{"formula": "Sc3Fe7Ga2", "sg": "R-3m", "xc": "r²SCAN", "volume per atom [Å³/atom]": 14.7}
{"formula": "Ca2CrO8Ta2", "sg": "P-1", "xc": "r2SCAN+U", "volume per atom [Å³/atom]": 12.7}
{"formula": "Ac2CeO6Rb3", "sg": "C2/m", "xc": "r2SCAN+U", "volume per atom [Å³/atom]": 20.6}
{"formula": "ILuO3Ti", "sg": "C2/m", "xc": "r2SCAN+rVV10", "volume per atom [Å³/atom]": 18.4}
{"formula": "C7H10N2O2", "sg": "P-1", "xc": "r2SCAN+rVV10", "volume per atom [Å³/atom]": 8.1, "experiment": "volume = 9.08 Å³/atom (diffraction)"}
{"formula": "HfRh2Sc", "sg": "P4/mmm", "xc": "r²SCAN", "volume per atom [Å³/atom]": 16.9}
{"formula": "Ru3ScSn2", "sg": "P-3m1", "xc": "r²SCAN", "volume per atom [Å³/atom]": 16.2}
{"formula": "CaCl6Sb", "sg": "C2/m", "xc": "r2SCAN+rVV10", "volume per atom [Å³/atom]": 27.6}